Simulation summary

| formula | symmetry | system | theory | remark | result | experimental value |
|---|---|---|---|---|---|---|
| monoclinic Y3Pd2Si3 | P21/m, #11 | neutral Si vacancy (4-fold site), 32 atoms per supercell | DFT-PBEsol | - | density of states within about 0.4 eV of the Fermi energy 0.528 states/eV per atom | - |
| B1 PbS | - | - | DFT-r2SCAN | - | theoretical max. energy gap near E_F 0.640 eV; theoretical energy of the lowest unoccupied state relative to the highest occupied state 0.640 eV | band gap = 0.41 eV (powder, diffuse reflectance) |
| Sr2AgAl | P21/m | (100) surface, 11.9 Å film | DFT (LDA) | - | theoretical E_g 0.00 eV | - |
| monoclinic SnGeSi8 | Cm, #8 | - | GFN1-xTB (tight binding) | - | theoretical E_g 0.17 eV | - |
| tetragonal CoNi2Zn | P4/mmm, #123 | - | PET-OMat-S (machine-learned potential) | without LO-TO splitting | maximum zone-center phonon frequency (no LO-TO splitting) 270 cm^-1 | - |
| hexagonal Ti3Pd3SiGe2 | P-62m, #189 | - | PET-MAD-S 1.6 (machine-learned potential) | - | Voigt–Reuss–Hill shear modulus 74.83 GPa; Hill Young's modulus E_H 194.1 GPa; single-crystal elastic constant C11 257.2 GPa; single-crystal elastic constant C12 97.20 GPa; single-crystal elastic constant C13 126.1 GPa; single-crystal elastic constant C33 218.3 GPa | - |
| monoclinic Bi2Se3O10 | C2/c, #15 | Au-on-Se substitution (4-fold site), 1-in-6 replacement | r2SCAN+rVV10 | - | energy of substitution 6.13 eV | - |
| cubic Ba2MgSeO6 | Fm-3m, #225 | neutral Mg vacancy, 40 atoms per supercell | DFT-HSE06 | doubtful: the moment doesn't fit the electron count, so bands are partly filled on this k-mesh | theoretical max. energy gap near E_F 3.019 eV; theoretical energy of the lowest unoccupied state relative to the highest occupied state 0.000 eV; total magnetic moment per cell 1 μB; largest single-site spin moment (m_max) 0.072 μB | - |
| AgFeZr2F11 | C2/m | Lu substituting for Zr, 1 in 4 | DFT-r2SCAN | - | total magnetic moment per cell 9 μB; largest single-site spin moment (m_max) 3.956 μB | - |
| trigonal Sn4PtS10 | P-3m1, #164 | neutral Sn vacancy (site 2 of 2), 45 atoms per supercell | vdW-DF2 | - | theoretical energy of the lowest unoccupied state relative to the highest occupied state 0.032 eV | - |
| trigonal Mg7In4Sn | P-3m1, #164 | - | DFT-r2SCAN | - | density of states within about 0.4 eV of the Fermi energy 0.318 states/eV per atom | - |
| triclinic Cd3Zn3S5Se | P1, #1 | Al-on-Zn substitution (site 1 of 3), 1-in-6 replacement | DFT (LDA) | doubtful: it includes the strain energy of another functional's geometry | energy of substitution 0.59 eV | - |
| trigonal Mo3VSe3Te5 | P3m1, #156 | Cr-on-Mo substitution (site 2 of 3), 1-in-9 replacement | r2SCAN+rVV10 | doubtful | density of states within about 0.4 eV of the Fermi energy 0.171 states/eV per atom; near-E_F spin polarization 29.33 %; total magnetic moment per cell 2.944 μB; largest single-site spin moment (m_max) 2.332 μB | - |
| monoclinic Ga5AlN3Sb3(0 1 0) surface | Cm, #8 | film 11.1 angstroms in thickness | r2SCAN+D3(BJ)+SOC | doubtful: it includes the strain energy of another functional's geometry | surface energy γ 0.50 J m-2 | - |
| rhombohedral K8Na3Tl13 | R-3m, #166 | neutral native K interstitial, 24 atoms per supercell | DFT-PBEsol | doubtful: the average over energy may be far from the value at the Fermi level itself, and can even change the other way | density of states within about 0.4 eV of the Fermi energy 0.372 states/eV per atom | - |
| PdAu2Sn6 | - | (100)-oriented film, thickness: approx. 10 Å, indexing: ordered cell, substitution: Pb for outermost Sn | DFT-PBEsol | - | workfunction 4.19 eV | - |
| tetragonal Hf2Al | I4/mcm, #140 | - | DFT-r2SCAN | - | density of states within about 0.2 eV of the Fermi energy 0.921 states/eV per atom | - |
| Hf4ZrC5 | I4/m | (110) surface, 15.5 Å film | TASK | - | workfunction 3.28 eV | - |
| Zn5Cd3Te8 | P1 | - | evGW0@r2SCAN | - | theoretical E_g 2.05 eV | - |
| monoclinic BaV3O8 | P21/m, #11 | - | r2SCANh | - | theoretical energy of the lowest unoccupied state relative to the highest occupied state 2.167 eV; largest single-site spin moment (m_max) 0.754 μB | - |
| trigonal MgZn5S3Te3 | P3m1, #156 | neutral S vacancy (site 1 of 3), 36 atoms per supercell | DFT-r2SCAN | - | average outward displacement of the defect's nearest neighbors 0.096 Å; maximum host-atom displacement 0.795 Å | - |
| monoclinic BaWO4 | P21/m, #11 | S-on-O substitution (site 2 of 3), 1-in-16 replacement | DFT (LDA) | - | theoretical max. energy gap near E_F 2.340 eV; theoretical energy of the lowest unoccupied state relative to the highest occupied state 2.340 eV | - |
| trigonal VTe2 | P-3m1, #164 | Ti-on-vanadium substitution, 1-in-9 replacement | r2SCAN+rVV10 | - | energy of substitution -1.36 eV | - |
| orthorhombic Sc3RhNi2Ge3 | Amm2, #38 | - | DFT (LDA) | doubtful: it includes the strain energy of another functional's geometry | E_f -0.91 eV per atom | - |